First-principles data

When the point defect B_C (site 3 of 5) in monoclinic SnSi4C5 (Cm) (1-in-15 replacement) is calculated with PBE0, the calculated width of the largest electronic gap close to EF is 0.730 eV and the calculated energy gap between occupied and unoccupied states is 0.000 eV.

We ran PBE0@PBE on the point defect V_O⁰ (site 4 of 4) in trigonal Mg4GeSiO8 (P3m1) (supercell size: 28 atoms) and found that its calculated width of the largest electronic gap close to EF is 4.707 eV and its calculated energy gap between occupied and unoccupied states is 4.707 eV.

We ran DFT-HSE06 on Ga substituting for Sn (next to 3 S and 3 Se) in a sheet of Sn3S2Se4 (1 in 9) and found that its calculated width of the largest electronic gap close to EF is 0.872 eV, its calculated energy gap between occupied and unoccupied states is 0.091 eV, its total magnetic moment per cell is 1 μB and its largest local spin magnetic moment μ_spin is 0.247 μB.

When GaNbC2 (P63mc) is calculated with HSE03, the calculated width of the largest electronic gap close to EF is 0.585 eV and the calculated energy gap between occupied and unoccupied states is 0.585 eV.

When orthorhombic CsNbWO6 (Imma) is calculated with PBE0, the calculated width of the largest electronic gap close to EF is 4.824 eV and the calculated energy gap between occupied and unoccupied states is 4.824 eV. As measured, CsNbWO6 (alloy, Fd-3m) has a band gap of 3.5 eV (diffuse reflectance).

We ran DFT-PBE on trigonal CdTe (P3m1) and found that its calculated width of the largest electronic gap close to EF is 0.863 eV and its calculated energy gap between occupied and unoccupied states is 0.863 eV. Measurements on CdTe (phase not stated) find a band gap of 1.5 eV (bulk crystal).

We ran DFT-PBEsol on B substituting for Zn (site 1 of 2) in BeZn5O6 (P31m) (20% B) and found that its calculated width of the largest electronic gap close to EF is 1.695 eV and its calculated energy gap between occupied and unoccupied states is 0.000 eV.

When vacancy-ordered double perovskite Cs2PtCl6 is calculated with DFT-PBE, the calculated width of the largest electronic gap close to EF is 1.992 eV and the calculated energy gap between occupied and unoccupied states is 1.992 eV. Measurements on it find an optical gap of 2.16 eV (powder).

We ran GFN1-xTB (tight binding) on GeSi3 (P3m1) and found that its calculated width of the largest electronic gap close to EF is 0.394 eV and its calculated energy gap between occupied and unoccupied states is 0.394 eV.

We ran DFT-r2SCAN on Sb substituting for Si (site 2 of 2) in SnSi2N4 (P21/m) (1 in 8) and found that its calculated width of the largest electronic gap close to EF is 1.520 eV and its calculated energy gap between occupied and unoccupied states is 0.000 eV.

We ran PBE+D3(BJ) on the point defect V_In⁰ (site 2 of 2) in epsilon-InSe (supercell size: 32 atoms) and found that its calculated width of the largest electronic gap close to EF is 0.251 eV. Experimentally, undoped InSe (P-6m2) has a band gap of 1.31 eV (4 K, near-band-edge photoluminescence peak).

When a neutral Te vacancy in a sheet of InGaSeTe (36-atom cell) is calculated with HSE06@PBE, the calculated width of the largest electronic gap close to EF is 1.737 eV and the calculated energy gap between occupied and unoccupied states is 1.737 eV.

We ran HSE06@PBE on rhombohedral Li2NbBiO6 (R3) (remark: doubtful) and found that its calculated width of the largest electronic gap close to EF is 2.786 eV.

When trigonal W2SSeTe2 (P3m1) is calculated with HSE03, the calculated width of the largest electronic gap close to EF is 0.984 eV and the calculated energy gap between occupied and unoccupied states is 0.984 eV.

We ran GFN1-xTB (tight binding) on WMoSe2S2 (P-6m2) (remark: doubtful: it relaxed to a cell whose proportions differ from the given one's by over 8%) and found that its calculated width of the largest electronic gap close to EF is 1.357 eV and its calculated energy gap between occupied and unoccupied states is 1.357 eV. Experiment gives WMoSe2S2 (alloy, P63/mmc) an optical gap of 1.74 eV (nanostructure, UV-Vis absorbance).

When the point defect V_Na⁰ in orthorhombic Na2SiO3 (Cmc21) (supercell size: 36 atoms) is calculated with DFT (LDA), the calculated width of the largest electronic gap close to EF is 3.849 eV and the calculated energy gap between occupied and unoccupied states is 0.000 eV.

We ran HSE06@PBE on the point defect Zn_i⁰ in trigonal CdZnS2 (P3m1) (supercell size: 36 atoms) and found that its calculated width of the largest electronic gap close to EF is 1.574 eV and its calculated energy gap between occupied and unoccupied states is 1.574 eV.

We ran DFT-r2SCAN on the point defect Si_B in calcite-type GaBO3 (1-in-8 replacement) and found that its calculated width of the largest electronic gap close to EF is 4.063 eV and its calculated energy gap between occupied and unoccupied states is 0.000 eV.

We ran DFT-PBE on the point defect Si_Ti in tetragonal ZrTiO4 (I-4m2) (1-in-5 replacement) and found that its calculated width of the largest electronic gap close to EF is 2.519 eV and its calculated energy gap between occupied and unoccupied states is 2.519 eV. Measurements on undoped ZrTiO4 (alloy, Pbcn) find a band gap of 3.65 eV (diffuse reflectance at room temperature).

We ran DFT-PBEsol on cubic ZrOS and found that its calculated width of the largest electronic gap close to EF is 2.362 eV and its calculated energy gap between occupied and unoccupied states is 2.362 eV.

We ran DFT-PBEsol on a 2D sheet of BiInSe3 and found that its calculated width of the largest electronic gap close to EF is 1.083 eV and its calculated energy gap between occupied and unoccupied states is 1.083 eV.

We ran HSE06@PBE on the point defect S_Se (site 2 of 2) in gamma-GaSe (1-in-14 replacement) and found that its calculated width of the largest electronic gap close to EF is 1.582 eV and its calculated energy gap between occupied and unoccupied states is 1.582 eV. In the lab, undoped GaSe (R3m) shows a band gap of 2.0 eV.

When a neutral Y-on-Sc antisite (site 2 of 3) in YSc2N3 (P-3m1) (36-atom cell) is calculated with SCAN, the calculated width of the largest electronic gap close to EF is 0.356 eV and the calculated energy gap between occupied and unoccupied states is 0.356 eV.

When the point defect V_P⁰ in hexagonal AlBNP (P-6m2) (+1.5% biaxial epitaxial strain on (0001) (ordered-phase indexing), 48-atom simulation cell) is calculated with PBE+D3(BJ), the calculated width of the largest electronic gap close to EF is 0.392 eV and the calculated energy gap between occupied and unoccupied states is 0.392 eV.